crystal  symmetry  system  observed  theory  remark  result
Al$_{2}$In  P$\bar{3}$m1  -  -  PBE  -  frequency of the lowest Γ-point optical mode (negative values denote imaginary frequencies) 37.60 cm-1
hessite (silver telluride)  -  -3% (010) biaxial strain  unstrained Ag2Te (P21/c): volume = 22.61 Å³/atom (diffraction)  PBEsol  -  volume per atom 21.3 Å³ per atom
RuHfSr$_{2}$O$_{6}$  I4/m  -2% (100) biaxial strain  -  RPBE  -  volume per atom 13.2 Å³ per atom
TiRu3O8  P2/m  -  -  SevenNet-l3i5 (machine-learned potential)  -  frequency of the lowest Γ-point optical mode (negative values denote imaginary frequencies) 64.42 cm-1
TaHfC$_{2}$  R$\bar{3}$m  -  -  PBEsol  without LO-TO splitting  highest-frequency Γ mode without LO–TO splitting 711 cm-1
HfGeN$_{2}$  P4/mmm  -  -  PBEsol  -  formation energy per atom -0.73 eV/atom
NbTaLiAgO$_{6}$  R3  -  -  vdW-DF-cx  -  effective mass of electrons 1.15 m₀
Ti$_{2}$PbSrO$_{6}$  Pmm2  -  -  MACE-MPA-0 (machine-learned potential)  without LO-TO splitting  highest-frequency Γ mode without LO–TO splitting 703 cm-1
AuTe2I  Pmma, orthorhombic  (001) in-plane biaxial strain of -1.2%  unstrained AuTe2I (Pmma): volume = 30.24 Å³/atom (diffraction)  PBEsol  -  volume per atom 29.5 Å³ per atom
Ga$_{6}$Ca  Pm$\bar{3}$m  -  -  PBEsol  -  volume per atom 29.3 Å³ per atom
SnTiCa$_{2}$O$_{6}$  I4/m  -  -  LDA  -  static dielectric constant κ 47.6
SnSiO$_{4}$  Pnc2  -  -  GW (G₀W₀@PBE)  -  theoretical E$_{g}$ 4.34 eV
CoIrGeSi  P2$_{1}$  +0.75% strain applied along the [100] axis  -  PET-OMat-S (machine-learned potential)  -  volume per atom 13.4 Å³ per atom
Si$_{2}$VMo$_{2}$N$_{5}$  R3m  +1.5% axial strain along [0001] at fixed cross-section  -  PBEsol  -  density of states within about 0.2 eV of the Fermi energy 0.419 states/eV per atom; total energy per atom referenced to zero strain 3.761 meV/atom; uniaxial tensile stress (negative in compression) 9.067 GPa
gamma′-Co$_{3}$Ti  -  -  -  WC  -  density of states within about 0.2 eV of the Fermi energy 1.357 states/eV per atom; mean Fermi speed 2.414 10⁵ m/s; electron spin polarization in an energy window around E$_{F}$ -24.81 %; highest spin magnetic moment among all atomic sites 0.388 μ_B
Hf$_{2}$PbSrO$_{6}$  P4/mmm  -  -  PBEsol  -  incompressibility 173 GPa